Calculated properties

* ordered Ba0.5Sr0.5As3 (Cm): r²SCAN+rVV10 single-crystal elastic constant C11 81.1 GPa, single-crystal elastic constant C12 27.7 GPa, single-crystal elastic constant C13 31.2 GPa, single-crystal elastic constant C22 88.2 GPa, single-crystal elastic constant C23 17.9 GPa, single-crystal elastic constant C33 71.1 GPa
* Ni2CaTl3F9 (P-3m1): r²SCAN+U dNN(Ni–F) 2.00 angstrom, dNN(Ca–F) 2.24 angstrom, dNN(Tl–F) 2.90 angstrom
* Sr6As2NS (P21/c): r²SCAN+rVV10 mean Bader atomic volume of strontium 22.1 Å³, mean Bader atomic volume of arsenic 50.2 Å³, mean Bader atomic volume of nitrogen 23.0 Å³, mean Bader atomic volume of sulfur 35.5 Å³
* BaBiO5N (Cm): r2SCAN meta-GGA heat of formation -1.49 eV atom⁻¹
* In2Mn2TlCl7 (C2/m): r²SCAN+U+rVV10 shifted to the HSE06 gap RI (long-wavelength limit) 2.02, clamped-ion dielectric permittivity ε(∞) 4.09, real refractive index (589 nm) 2.09, Δn (long-wavelength limit) 0.024, birefringence value (Δn) at λ = 589 nm 0.027, Abbe number (νd) 20
* Y2FeRu3 (R-3m): r2SCAN meta-GGA resistivity × MFP, worst axis 19.5 ×10⁻¹⁶ Ω m², charge-current spin polarization Pj 5 %
* La3Co2Ge3 (Cmcm): r2SCAN meta-GGA La 5d partial density of states at the Fermi level per eV per La atom 0.45, La 4f partial density of states at the Fermi level per eV per La atom 0.059, Co 3d partial density of states at the Fermi level per eV per Co atom 0.50, Ge 4s partial density of states at the Fermi level per eV per Ge atom 0.012, Ge 4p partial density of states at the Fermi level per eV per Ge atom 0.19
* NbCu2EuSr2O8 (I4/mcm): r²SCAN+U mean Bader atomic volume of strontium 16.2 Å³, mean Bader atomic volume of europium 14.2 Å³, mean Bader atomic volume of copper 9.5 Å³, mean Bader atomic volume of niobium 8.8 Å³, mean Bader atomic volume of oxygen 12.5 Å³
* Sc4Y2Se9 (P-3c1): r²SCAN+rVV10 calculated bandgap energy 1.71 eV
* VRb2Se3 (C2/m): r²SCAN+rVV10 dNN(V–Se) 2.27 angstrom, dNN(Rb–Se) 3.37 angstrom
* LaCaO2I (P21/m): r²SCAN+rVV10 mean Bader atomic volume of calcium 13.5 Å³, mean Bader atomic volume of lanthanum 21.4 Å³, mean Bader atomic volume of oxygen 16.6 Å³, mean Bader atomic volume of iodine 51.7 Å³
* C15H15MnN5O4 (P-1): r²SCAN+rVV10 mean Bader charge on manganese atoms 1.54 e, mean Bader charge on carbon atoms 0.41 e, mean Bader charge on oxygen atoms -1.29 e, mean Bader charge on nitrogen atoms -0.93 e, mean Bader charge on hydrogen atoms 0.14 e
* Cs2Mg3SnAs4 (Cm): HSE06 hybrid DFT calculated bandgap energy 0.35 eV
* TmCsSiS4 (P212121): r²SCAN+rVV10 volume per atom 25.9 Å³ per atom; vs measured: volume 26.38 Å³/atom (diffraction)
* MnMgTeO6 (P-31c): r²SCAN+SOC anisotropy constant K 0.18 MJ/m³, magneto-crystalline anisotropy energy E_MCA 0.11 meV per magnetic atom
* Pt2CaSi (P6222): r2SCAN meta-GGA resistivity × MFP, worst axis 33.4 ×10⁻¹⁶ Ω m²
* GaCo5 (C2/m): r2SCAN meta-GGA heat of formation -0.02 eV atom⁻¹
* ScCuSi2 (Cmcm): r2SCAN meta-GGA Sc 3d partial density of states at the Fermi level per eV per Sc atom 0.34, Cu 3d partial density of states at the Fermi level per eV per Cu atom 0.036, Si 3p partial density of states at the Fermi level per eV per Si atom 0.091
* TiMg3BaN4 (Cm): r2SCAN meta-GGA single-crystal elastic constant C11 181 GPa, single-crystal elastic constant C12 84.7 GPa, single-crystal elastic constant C13 59.7 GPa, single-crystal elastic constant C22 220 GPa, single-crystal elastic constant C23 79.1 GPa, single-crystal elastic constant C33 186 GPa
* Al4AuPt3Ca2 (P-4m2): r2SCAN meta-GGA single-crystal elastic constant C11 132 GPa, single-crystal elastic constant C12 78.6 GPa, single-crystal elastic constant C13 105 GPa, single-crystal elastic constant C33 139 GPa, single-crystal elastic constant C44 30.2 GPa, single-crystal elastic constant C66 16.3 GPa
* Cu2CsICl2 (P21/m): r²SCAN+rVV10 single-crystal elastic constant C44 15.4 GPa, single-crystal elastic constant C55 7.5 GPa, single-crystal elastic constant C66 12.1 GPa, single-crystal elastic constant C15 1.1 GPa, single-crystal elastic constant C25 1.8 GPa, single-crystal elastic constant C35 3.7 GPa
* TiMnS4 (P2/m): r²SCAN+rVV10 bulk modulus B 38 GPa
* Zn4Rh2La3 (C2/m): r2SCAN meta-GGA spectral extent of optical hyperbolicity 0.00 eV, mean imaginary part of the interband dielectric function from 800 to 2500 nm 45
* Sn4Ni15Nb (P4/mmm): r2SCAN meta-GGA resistivity × MFP, worst axis 93.4 ×10⁻¹⁶ Ω m²